Calculated properties

At the HISS level, wurtzite magnesium sulfide (space group P63mc) shows a calculated smallest direct gap of 5.091 eV. According to rev-vdW-DF2, trigonal TiWSe3Te (space group P-3m1) has a volume of 22.4 Å³/atom. At the DFT-HSE06 level, orthorhombic NiTiSc (space group Pnma) shows a lowest optical phonon at the zone centre (negative if imaginary) of 110.1 cm⁻¹. At the MS-B86bl level, rhombohedral P4Te3 (space group R-3m) shows a density of states within about 0.2 eV of the Fermi level of 0.171 states/eV per atom. According to DFT-r2SCAN, tetragonal RhIrFe2Al4 (space group P4/mmm) has a density of states within about 0.2 eV of the Fermi level of 0.555 states/eV per atom. According to AM05, tetragonal TlRb2Cl5 (space group I4mm) has a hole mass (harmonic mean over directions) of 2.076 m_e and a median energy of the optical transitions of 8.188 eV. At the DFT-HSE06 level, tetragonal dimolybdenum nitride (space group I41/amd) shows a calculated band gap of 0.00 eV. As measured, Mo2N (phase not stated) has a band gap of 0 eV (a metal, no gap). According to DFT-PBEsol, hexagonal GaMnNbC (space group P-6m2) (same cell size and shape as VMnGaC) has a mean distance to the nearest neighbour of 2.121 Å and a mean distance from the Nb site to its 3 nearest neighbours of 2.137 Å. At the DFT (LDA) level, tetragonal germanium tetrabromide (space group I-42m) (P = 4.5 GPa) (remark: doubtful) shows a hole mass (harmonic mean over directions) of 0.685 m_e. According to DFT-r2SCAN, triclinic CdAgCuGeSe2Te2 (space group P1) has a lattice constant a of 6.088 Å, a lattice constant b of 6.107 Å, a lattice constant c of 7.234 Å, a density of 5.830 g/cm³, a mean distance to the nearest neighbour of 2.512 Å and a shortest distance from Ag to its first shell of neighbours of 2.623 Å. According to HSE06+D3, triclinic C2H6N10O2 (space group P-1) (-2% isotropic strain within the (001) plane) has a lattice constant a of 4.618 Å, a lattice constant b of 5.903 Å, a lattice constant c of 6.813 Å, a density of 1.922 g/cm³, a mean distance to the nearest neighbour of 1.208 Å and a shortest distance from O to its first shell of neighbours of 1.304 Å. In experiments on C2H6N10O2 (P-1), a = 4.75, b = 5.893, c = 6.704 Å (single crystal, 153.15 K, single-crystal X-ray diffraction, on the paper's own axes). At the DFT-PBEsol level, hexagonal lanthanum oxide (space group P-3m1) (-2% isotropic strain within the (11-20) plane) (remark: without LO-TO splitting) shows a top optical phonon of 447 cm-1. As measured, unstrained La2O3 (P-3m1) has a highest zone-centre phonon of 408 cm⁻¹ (single crystal, Raman spectroscopy).